DFT results

* rhombohedral Al2InN5Sc2 in R-3m: TASK computed lowest direct band-gap energy E_dir 2.575 eV
* gamma-O2Te: HSE06 computed lowest direct band-gap energy E_dir 4.462 eV [measured: O2Te (alpha-O2Te (paratellurite), P41212): smallest direct gap = 3.79 eV (powder, diffuse reflectance spectroscopy)]
* orthorhombic B2C2Mg in Pnnm: HSE06 computed lowest direct band-gap energy E_dir 2.606 eV
* tetragonal MgO2Zn in P-4m2, +2% axial strain along [001] at fixed cross-section: GGA-PBEsol computed lowest direct band-gap energy E_dir 1.841 eV [measured: MgO2Zn (alloy, P63mc): band gap = 4.5 eV (film)]
* orthorhombic MgNOY in Pmc21: DD-r2SCANH computed lowest direct band-gap energy E_dir 3.391 eV
* trigonal As2Li3Y in P-3m1, in the Li3YP2 lattice: HSE06 computed lowest direct band-gap energy E_dir 1.686 eV
* ScAlN2 in I41/amd, -1.5% biaxial strain in the (110) plane: Hartree-Fock computed lowest direct band-gap energy E_dir 9.429 eV
* stannite CdCu2S4Sn, under 3 GPa: LDA (remark: doubtful: the gap is so narrow that the bands may be crossed or inverted) computed lowest direct band-gap energy E_dir 0.084 eV [measured: CdCu2S4Sn (tetragonal, I-42m) at ambient pressure: band gap = 1.39 eV]
* monoclinic Ga2O3, +1% uniaxial strain parallel to [010]: GW (G0W0@r2SCAN) computed lowest direct band-gap energy E_dir 4.521 eV [measured: unstrained Ga2O3 (β, monoclinic, C2/m): smallest direct gap = 4.76 eV]
* monoclinic CsI2 in C2/m, biaxial ε∥ = +1%, (100) plane: HSE06 computed lowest direct band-gap energy E_dir 2.377 eV
* rhombohedral Ba2BiNbO6 in R-3: GAM computed lowest direct band-gap energy E_dir 2.316 eV [measured: Ba2BiNbO6 (double perovskite, R-3): smallest direct gap = 3.24 eV (film, UV-vis transmission and reflection)]
* rhombohedral AlAs3Ga3P in R3m, biaxial ε∥ = -1.2%, (11-20) plane: GGA-PBEsol computed lowest direct band-gap energy E_dir 0.974 eV
* rhombohedral CaCsN3O6 in R3: GGA-PBEsol computed lowest direct band-gap energy E_dir 2.711 eV
* Ga2STe2 in Imm2: HSE06 computed lowest direct band-gap energy E_dir 2.433 eV
* rhombohedral Be3Hg2S5 in R3m: evGW0@r2SCAN computed lowest direct band-gap energy E_dir 1.982 eV
* tetragonal CuGaMg2S4 in I-42m: GGA-PBEsol computed lowest direct band-gap energy E_dir 1.611 eV